Computed values

1. CsCl-type RuTi, +3% uniaxial strain along [001]: DFT (r2SCAN) V/N 14.7 Å3/atom; vs observed: unstrained RuTi (Pm-3m): volume = 14.47 Å³/atom (diffraction)
2. Na6AsPS4Se4 (space group P1, No. 1), +1% biaxial strain in the (001) plane: DFT-PBEsol maximum first-shell bond length around sulfur 2.200 Å, perpendicular strain ε⊥ along the (001) normal -0.798 %
3. NiCoFe2 (space group Pmmm, No. 47): MACE-MPA-0 (machine-learned potential) GH 50.37 GPa, isotropic Young's modulus in the Voigt–Reuss–Hill (VRH) scheme 135.6 GPa, VRH Poisson's ratio 0.346, longitudinal wave velocity of the polycrystalline aggregate 5.080 km s⁻¹, transverse sound velocity vt of the polycrystalline aggregate 2.465 km s⁻¹, θD from elastic constants 365.5 K
4. ScB2N3 (space group Fmm2, No. 42): r²SCAN+rVV10 calculated smallest direct gap 2.552 eV
5. GaBN2 (space group P3m1, No. 156), +1.6% biaxial strain in the (0001) plane: GLLB-SC calculated band-gap energy 4.67 eV
6. SnSb2Te4, atomically thin sheet, +2.4% biaxial strain in its plane: DFT-PBE energy relative to the unstrained structure 7.089 meV atom⁻¹, mean in-plane 2D stress (positive = tensile) 2.133 N/m
7. TiTaC2 (space group P63mc, No. 186), at 5 GPa: DFT-PBE V/N 12.3 Å3/atom
8. In2Sc3N5 (space group I4/mmm, No. 139): DFT-PBEsol formation energy -1.17 eV/atom
9. SnHfPb2O6 (space group P4/mmm, No. 123): DFT (r2SCAN) calculated band-gap energy 2.96 eV
10. AlTlPAs (space group Pmn21, No. 31): optB88-vdW (remark: doubtful: it includes the strain energy of another functional's geometry) formation energy -0.17 eV/atom
11. PbFe2SrO6 (space group P4/mmm, No. 123): DFT (LDA) net magnetic moment μ 0.65 Bohr magnetons per atom
12. In4Se3S (space group P-3m1, No. 164), P-3m1 order with 17% unlike pairs: PBE+D3(BJ) V/N 28.4 Å3/atom
13. Ge5SiN8 (space group I-4, No. 82), +4.5% shear strain between [100] and [001]: DFT-PBE (remark: without LO-TO splitting) maximum zone-center phonon frequency (no LO-TO splitting) 855 cm-1
14. Au2ZnSnSe4 (space group I-42m): DFT-PBEsol formation energy -0.19 eV/atom
15. La2GeSiO7 (space group Cm): MACE-MPA-0+D3(BJ) (machine-learned potential) V/N 15.2 Å3/atom
16. TiGe (space group F-43m): DFT-PBEsol V/N 23.9 Å3/atom